First-principles data

Formula	Symmetry	System	Theory	Remark	Result	experiment
Ga2TlLa3Mg3	P-6, no. 174	-	r2SCAN	doubtful: it includes the strain energy of another functional's geometry	ΔHf -0.5 eV atom⁻¹	-
Ag3Cu2Au3	P-4m2, no. 115	+3% biaxial strain in (001), no Poisson relaxation	PBE	doubtful: the k-mesh, or the interpolation on it, may be too coarse	average DOS within approximately ±0.2 eV of the Fermi level 0.319 states/eV per atom	-
ZrSnS2Se2	P3m1	-	PBEsol	-	calculated electronic band gap 0.4 eV	-
Hf3Nb3C4	P3m1	-	r2SCAN	-	average DOS within approximately ±0.2 eV of the Fermi level 0.590 states/eV per atom	-
PtNa2	P63/mmc, no. 194	-	MACE-MPA-0 (machine-learned potential)	-	mean atomic volume 21 Å³/atom	-
CdRbF3	Pm-3m, no. 221	in the CsCdF3 lattice	PBE	-	electron band mass 0.43 mₑ	-
HfSiO4	F-43m, no. 216	in the TiSiO4 lattice	PBEsol0	-	calculated electronic band gap 7.3 eV	unstrained HfSiO4 (amorphous): band gap = 6.0 eV
TiSr2GeO6	Fm-3m, no. 225	-	vdW-DF2	doubtful: it includes the strain energy of another functional's geometry	ΔHf -2.9 eV atom⁻¹	-
Ti2La2O7	Cmc21, no. 36	(001) biaxial strain, ε = -1.5%	rev-vdW-DF2	-	mean atomic volume 13 Å³/atom	unstrained Ti2La2O7 (P21): volume = 12.65 Å³/atom (diffraction)
MgCs2AsI	Ima2, no. 46	-	PET-OMat-S (machine-learned potential)	-	G_Hill 3.59 GPa; E_Hill 9.03 GPa	-
LaLiCs2Cl6	P4/mmm, no. 123	(001) biaxial strain, ε = -1%	PBE	-	lattice parameter a 7.512 Å; length of lattice vector c 5.657 Å; ρ_calc 3.248 g cm⁻³; average nearest-neighbor distance ⟨dNN⟩ 2.882 Å; distance from cesium to the closest atom in its first coordination shell 3.756 Å; maximum first-shell bond length around cesium 3.881 Å	LaLiCs2Cl6 (elpasolite, Fm-3m): density = 3.3 g/cm³ (single crystal, Ce-doped)
Mg3ZnS4	Pm-3m	-	RPBE	-	lowest zone-center optical phonon frequency (negative if imaginary) 21.94 cm^-1	-
NiCuAl	P3m1	-	LDA	-	average DOS within approximately ±0.2 eV of the Fermi level 0.450 states/eV per atom	-
AlCu2Ag	P3m1, no. 156	-	SevenNet-l3i5 (machine-learned potential)	-	lowest zone-center optical phonon frequency (negative if imaginary) 29.90 cm^-1	-
TiSi	Cmmm	-0.5% biaxial strain in the (010) plane	PBE	-	mean atomic volume 15 Å³/atom	-
SnSi5C3Ge3	Cm	-	PBEsol	-	average DOS within approximately ±0.4 eV of the Fermi level 0.240 states/eV per atom	-
Al2Tl2AuCo	R-3m, no. 166	-	PBE	-	average DOS within approximately ±0.2 eV of the Fermi level 0.567 states/eV per atom	-
Ba2PSbS6	Fm-3m	-	LDA	-	lattice parameter a 9.656 Å; ρ_calc 4.573 g cm⁻³; average nearest-neighbor distance ⟨dNN⟩ 2.533 Å	-
ZnPbSeTe	R3m, no. 160	-	rVV10	-	ΔHf -0.3 eV atom⁻¹	-
Nb5CN4	R-3m, no. 166	at a pressure of 6 GPa	revTPSS	-	average DOS within approximately ±0.2 eV of the Fermi level 0.406 states/eV per atom	-
ordered Mo0.5W0.5S2	P-6m2, no. 187	(0001) biaxial strain, ε = +1%	GW (G₀W₀@PBE)	-	calculated electronic band gap 1.3 eV	unstrained Mo0.5W0.5S2 (alloy, P63/mmc): band gap = 1.4 eV (photoluminescence at ambient conditions)
VWSe2Te2	P3m1, no. 156	-	PBE	-	average DOS within approximately ±0.4 eV of the Fermi level 0.302 states/eV per atom; spin polarization around the Fermi energy -23.92 %; largest atomic spin magnetic moment 1.222 μB	-
CuGaAsCl	I212121	-	PBE	-	lowest zone-center optical phonon frequency (negative if imaginary) -32.55 cm^-1	-
ordered Nb0.5Ta0.5N	P-6m2, no. 187	P-6m2 configuration, 62% heteroatomic pairs	PBEsol	-	ΔHf -1.4 eV atom⁻¹	-
BaCu2O2	I41/amd	-4.5% biaxial strain in the (100) plane	mBJ	-	electron band mass 0.39 mₑ	-
ordered PtCd0.5Zn0.5	P4/mmm, no. 123	-	PW91	without LO-TO splitting	maximum zone-center phonon frequency (no LO-TO splitting) 196 cm^-1	-
InAlN2	P3m1	+3% uniaxial strain along [0001]	PBEsol	-	hole effective mass (harmonic mean over directions) 0.305 mₑ; strain-induced change in total energy 9.379 meV per atom; σ (uniaxial, tension positive) 7.948 GPa	-
Ga5SbAs6	P3m1	-	GFN1-xTB (tight binding)	without LO-TO splitting	maximum zone-center phonon frequency (no LO-TO splitting) 230 cm^-1	-
trigonal Te	P3121	+3% biaxial strain in the (0001) plane, other dimensions held	PBEsol+D3	doubtful: the gap is so narrow that the bands may be crossed or inverted	calculated electronic band gap 0.1 eV	unstrained Te (P3121): band gap = 0.34 eV (bulk)
SnBa2O4	Pnma, no. 62	at a pressure of 6 GPa	HSEsol	-	calculated electronic band gap 4.5 eV	-
AlInScN3	P3m1, no. 156	-	PET-OMat-S (machine-learned potential)	-	mean atomic volume 11 Å³/atom	-
Sn3PbO8	Cmmm, no. 65	-	PBE	-	mean atomic volume 13 Å³/atom	-